Simulation summary

YH, sheet
functional: PBEsol
electron work function: 4.04 eV

PtPd3SiGe3 (space group Pm)
functional: MACE-MPA-0 (machine-learned potential)
frequency of the lowest Γ-point optical mode (negative values denote imaginary frequencies): 68.04 cm^-1

SnSi3Ge4 (space group Amm2)
functional: MACE-MPA-0 (machine-learned potential)
cell volume per atom: 23.3 A^3/atom

TaSnW2S8 (space group Pmm2, orthorhombic)
functional: PBE+D3(BJ)
DOS near E_F (about ±0.4 eV): 0.226 states/eV per atom

anatase-type SnO2 (space group I41/amd, tetragonal)
functional: PBE
calculated minimum direct band gap: 1.626 eV
experimental value: SnO2 (P42/mnm): band gap 3.6 eV (n-type)

CoGe2 (space group Cmce), at 2 GPa
functional: LDA
cell volume per atom: 13.5 A^3/atom

monoclinic InGaO3 (space group C2/m, monoclinic), -1.5% uniaxial strain along [010]
functional: PET-OMAD-S (machine-learned potential)
cell volume per atom: 12.3 A^3/atom
experimental value: unstrained InGaO3 (P63/mmc): volume 11.42 Å³/atom (diffraction)

GaAlN2 (space group R-3m)
functional: rev-vdW-DF2
cell volume per atom: 9.1 A^3/atom

Rb2Li3CrO4 (space group Ibam)
functional: PBE+U
lattice constant a: 4.977 angstrom
length of lattice vector b: 10.23 angstrom
unit-cell edge length c: 11.38 angstrom

HgMn5O8 (space group F-43m)
functional: PBE+U
lattice constant a: 8.844 angstrom

Ca2HgB2O6 (space group R-3m, rhombohedral)
functional: HSE06@PBE
calculated energy band gap: 2.97 eV

ordered CdTe0.5Se0.5 (space group P-4m2, tetragonal), -3% biaxial strain in the (001) plane
functional: HSE06
calculated energy band gap: 1.20 eV

Hf3Ta3C4 (space group P3m1, trigonal)
functional: PBEsol
cell volume per atom: 13.9 A^3/atom

AuGaBr4 (space group C2/m, monoclinic), at 3 GPa
functional: PBE+D3
calculated energy band gap: 1.34 eV

monoclinic GaAlO3 (space group C2/m, monoclinic), -1% biaxial strain in the (001) plane
functional: PBEsol
longest Al–neighbour distance in the first coordination sphere: 1.797 angstrom
relative change in the (001) interplanar spacing: 0.616 %

TaCu (space group R-3m, rhombohedral)
functional: PBE
DOS near E_F (about ±0.2 eV): 0.770 states/eV per atom
average band velocity magnitude at E_F: 5.314 10⁵ m/s
relative total energy (P63/mmc phase taken as zero): -340.8 meV atom⁻¹

CoTe2, 2D sheet
functional: AM05
DOS near E_F (about ±0.2 eV): 0.732 states/eV per atom

WTiS2Te2 (space group P-6m2, hexagonal), at 6 GPa
functional: LDA
net spin moment: 0.00 μ_B/atom

ordered Ta0.5Nb0.5MoAs2 (space group Pm, monoclinic)
functional: PBE
minimum first-shell coordination distance d_min of Ta: 2.582 angstrom
longest Ta–neighbour distance in the first coordination sphere: 2.779 angstrom

W2MoS4Se2, 2D sheet, +1% biaxial strain in its plane
functional: PBEsol
m_e*: 0.38 m_e

RuFe (space group Cm, monoclinic), +0.5% biaxial strain in the (001) plane
functional: PBEsol
remark: doubtful
calculated energy band gap: 0.00 eV

Mg4VN4 (space group P-43m, cubic)
functional: LDA
net spin moment: 0.11 μ_B/atom

CsLu2CAs (space group P4mm, tetragonal)
functional: PBEsol
remark: doubtful
hole eff. mass (directional harmonic avg.): 0.597 m_e

Hf5ZrN6 (space group P2/m, monoclinic)
functional: r²SCAN+rVV10
DOS near E_F (about ±0.4 eV): 0.289 states/eV per atom